First-principles data

Within PBEsol, CaCuAsN (space group P4/nmm) is found to have a bulk modulus B of 94 GPa. YZrO2 (space group P4/mmm) was studied in vdW-DF-cx, where its density of electronic states g(E) within roughly 0.2 eV on either side of the Fermi level equals 0.430 states/eV per atom and its ⟨vF⟩ equals 6.576 10⁵ m/s. LaIrGa3 (space group Fmm2) was studied in PBEsol, where its V/N equals 19.4 Å³ per atom. La2PtTe (space group R-3m) was studied in RPA@r2SCAN, where its enthalpy of formation equals -1.38 eV/atom. Within r2SCAN0, HfO2 (space group Pca21) (-1.5% uniaxial strain along [001]) is found to have a calculated energy gap of 7.23 eV. In the lab, unstrained HfO2 (phase not stated) shows a band gap of 5.5 eV. ordered Ge0.5Si0.5O2 (space group I4_1md) (+2% uniaxial strain parallel to [110]) was studied in evGW@r2SCAN, where its calculated minimum vertical band gap equals 6.656 eV. Within PBEsol, CsScSe2 (space group R-3m) is found to have a conduction-band effective mass of 0.50 m_0. ordered GaAs0.8Sb0.2 (space group Imm2) was studied in r2SCAN, where its conduction-band effective mass equals 0.04 m_0. Within PBEsol, Be4CdTe5 (space group I-4m2) is found to have an enthalpy of formation of -0.32 eV/atom. CaFe2I6 (space group C2/m) was studied in PBEsol+DMFT, where its largest local d moment surviving at long times in the paramagnet equals 3.886 Bohr magnetons and its max. d-shell μ_inst equals 3.901 Bohr magnetons. Sc2PS (space group P4/mmm) was studied in LAK, where its density of electronic states g(E) within roughly 0.4 eV on either side of the Fermi level equals 0.359 states/eV per atom. NaScTe2 (space group P-3m1) was studied in PBEsol, where its bulk modulus B equals 35 GPa. Within optB86b-vdW, V2Pd2C (space group R-3m) is found to have a V/N of 12.3 Å³ per atom. RbCdIrI4Cl2 (space group C2) was studied in r2SCAN, where its maximum zone-centre vibrational frequency of the computational cell equals 304.1 cm-1. Within LDA, TiNiSi (space group F-43m) is found to have a calculated minimum vertical band gap of 1.246 eV. Ba2CuAuO4 (space group P4/mmm) (biaxially strained by -2% in the (100) plane) was studied in HSE06 (remark: doubtful: the cells may be in different spin or electronic states, so their differences needn't come from the stated change), where its lowest zone-center optical phonon frequency (negative if imaginary) equals 75.52 cm-1. RuAuSn4 (space group P4/mmm) was studied in PBEsol, where its density of electronic states g(E) within roughly 0.2 eV on either side of the Fermi level equals 0.431 states/eV per atom, its Hill-averaged shear modulus GH equals 28.41 GPa, its VRH-averaged elastic modulus E equals 77.51 GPa, its c11 equals 131.6 GPa, its c12 equals 75.72 GPa and its c13 equals 78.13 GPa. ordered Hf0.5Zr0.5GeO4 (space group I-4m2) was studied in r2SCAN, where its enthalpy of formation equals -2.80 eV/atom. Within PBEsol, BiSO3F (space group P2_1/m) is found to have a calculated energy gap of 3.04 eV. Within HSE06, In3BN3P (space group P3m1) (+1% biaxial strain in the (11-20) plane) is found to have an elastic strain energy of 2.292 meV atom⁻¹ and an average of the two in-plane principal stresses (tension taken as positive) of 2.621 GPa. AlBAsSb (space group Pmm2) was studied in PET-MAD-S 1.6 (machine-learned potential), where its θD^el equals 387.4 K. Within PBEsol, BaCuP (space group P6_3/mmc) is found to have an enthalpy of formation of -0.79 eV/atom. Within HSE06, YAlB (space group Cmcm) is found to have a V/N of 17.5 Å³ per atom. FrBiF6 (space group R-3) was studied in r2SCAN+SOC, where its V/N equals 19.6 Å³ per atom. LaAuO2 (space group R-3m) was studied in LDA, where its average electronic part of the relative permittivity equals 5.128, its zero-frequency electronic refractive index (directional average) equals 2.264 and its birefringence Δn (ne − no) equals -0.011. Within r2SCAN, SrZn2Ga (space group R-3m) is found to have a transverse acoustic velocity vT in polycrystalline form of 2.109 km/s and a θD^el of 247.4 K. ordered K0.5Rb1.5PdO2 (space group Cm) was studied in r2SCAN+D3(BJ), where its calculated energy gap equals 1.60 eV. Within r2SCAN+D3(BJ), VS2 (space group R3m) (-1.2% uniaxial strain parallel to [1-100]) is found to have a calculated energy gap of 0.00 eV. Mg2ZnSn3O6 (space group Fmm2) was studied in TASK, where its conduction-band effective mass equals 0.34 m_0. Within PET-OMat-S (machine-learned potential), ordered GaAs0.5Sb0.5 (space group Cm) (-3% uniaxial strain parallel to [100]) is found to have a V/N of 26.3 Å³ per atom. rhombohedral perovskite LaGaO3 ((0001) in-plane biaxial strain of +3.6%, no out-of-plane cell relaxation) was studied in HSE12s, where its calculated energy gap equals 4.91 eV. As measured, unstrained LaGaO3 (Pnma) has a band gap of 4.4 eV. SnPtS2Se2 (space group P-3m1) (biaxially strained by +1% in the (0001) plane) was studied in r2SCAN+rVV10, where its elastic strain energy equals 2.155 meV atom⁻¹ and its average of the two in-plane principal stresses (tension taken as positive) equals 1.524 GPa.